Computed values

formula, symmetry, system, functional, remark, result, measured
Nb5CN4, "P-6m2, #187", -, HSE06, -, calculated band gap 0.00 eV, -
Zn2SSe, P3m1, at 2 GPa, PBEsol, -, "lowest optical phonon frequency at Γ (imaginary shown as negative) 56.66 cm-1; average κL at room temperature 19.09 W m⁻¹ K⁻¹; κL perpendicular to c at room temperature 19.58 W m⁻¹ K⁻¹; κL,c(300 K) 18.11 W m⁻¹ K⁻¹; average κL at room temperature (isotopically pure) 20.04 W m⁻¹ K⁻¹", -
beta-Mg2Si, -, +1.5% (110) biaxial strain, PBEsol+D3(BJ), -, calculated band gap 0.00 eV, unstrained Mg2Si (Fm-3m): band gap = 0.77 eV (extrapolated to 0 K)
VCuAs, "P4/nmm, #129", -, N12, -, bulk elastic modulus 141 GPa, -
CsRb2MgCl5, "Immm, #71", -, LDA, -, formation energy -2.16 eV atom⁻¹, -
Sr2MgS3, "P-3m1, #164", -, LDA, -, volume 22.6 A^3/atom, -
Cs2BaCaZnSe4, "Cm, #8", -, mBEEF, -, volume 38.0 A^3/atom, -
LaPdCuZn, "R3m, #160", -, PET-OMat-S (machine-learned potential), -, formation energy -0.51 eV atom⁻¹, -
ScCo3Al2, P4/mmm, -, r²SCAN, -, density of states N(E) averaged over approximately EF ± 0.2 eV 0.398 states/eV per atom, -
LiCaBN2, "I-4m2, #119", -, HSE06, -, conduction-band effective mass 0.54 m0, -
RbSi, "P3m1, #156", -, HSE06+D3(BJ), "doubtful: differences from other cells or methods may come from unequal k-meshes, smearings or other settings", density of states N(E) averaged over approximately EF ± 0.2 eV 0.246 states/eV per atom; average vF 4.683 10⁵ m/s, -
GaBiS2, P2/c, -, SCAN, -, density of states N(E) averaged over approximately EF ± 0.2 eV 0.112 states/eV per atom, -
Be3HgS4, Cmmm, -, HSE06, -, formation energy -0.29 eV atom⁻¹, -
CsNaTiO3, Cmcm, -, HSE06, -, volume 16.0 A^3/atom, -
Sn3S2I2, C2/m, -, HSE06, -, calculated minimum direct band gap 1.090 eV, -
TaNbMo3, "I4mm, #107", -, AM05, -, volume 16.1 A^3/atom, -
CdCo2P2, I4/mmm, -, r²SCAN, without LO-TO splitting, top zone-centre optical mode 457 cm-1, -
Sr2AlSbO6, I4/m, -, HSE06, -, lowest optical phonon frequency at Γ (imaginary shown as negative) 21.31 cm-1, -
Mg2HgZnS4, "I-42m, #121", -, PBEsol, -, conduction-band effective mass 0.19 m0, -
In3Al2P2As3, R3m, +0.5% biaxial strain in the (0001) plane, HSE06, -, calculated band gap 1.22 eV, -
Sr2SSe, R3m, -, DD-PBE0, -, calculated minimum direct band gap 4.083 eV, -
IrAuIn2, Pmmm, -, SOGGA, -, density of states N(E) averaged over approximately EF ± 0.2 eV 0.402 states/eV per atom; average vF 7.210 10⁵ m/s, -
Ba3OS2, "P-3m1, #164", +2.4% uniaxial deformation along [1-100], HSE06, -, calculated minimum direct band gap 3.213 eV; strain energy per atom 1.889 meV per atom; applied uniaxial stress (σ > 0 for tension) 0.866 GPa, -
MoNi2, "Fd-3m, #227", constrained to the NbNi2 lattice, r²SCAN, -, density of states N(E) averaged over approximately EF ± 0.2 eV 1.222 states/eV per atom; electron spin polarization in an energy window around EF -19.00 %; maximum local spin moment 0.667 μB, -
ZnTe, "P6422, #181", +1.2% (11-20) biaxial strain, LDA, -, strain energy per atom 2.424 meV per atom; avg. in-plane stress (+ = tension) 1.318 GPa, -
Al2B2P3Sb, "R3m, #160", -, r²SCAN, without LO-TO splitting, top zone-centre optical mode 747 cm-1, -
CaPd3Au2, "Cmmm, #65", -, r²SCAN, -, unit cell dimension a 5.391 Å; lattice parameter b 9.347 Å; unit cell dimension c 4.512 Å; density ρ 11.00 g/cm^3; average nearest-neighbor distance 2.781 Å; mean Ca–neighbor distance (6 nearest neighbors) 3.114 Å, -
Mg2PbS3, "P-3m1, #164", -, LDA, -, hole effective mass mh* harmonically averaged over directions 0.400 m0, -
Mg5ZnO6, "P-6m2, #187", -, PBE0-1/3, -, calculated minimum direct band gap 6.091 eV; median of the optical transition energies 13.99 eV, -
LaN, P63/mmc, -, optB88-vdW, -, formation energy -1.50 eV atom⁻¹, LaN (Fm-3m): formation enthalpy = -72 kcal/mol (298 K)
LaInF6, "Fm-3m, #225", -, vdW-DF3-opt1, without LO-TO splitting, top zone-centre optical mode 582 cm-1, -
LaY2Si6, "R-3m, #166", -, LDA, -, formation energy -0.64 eV atom⁻¹, -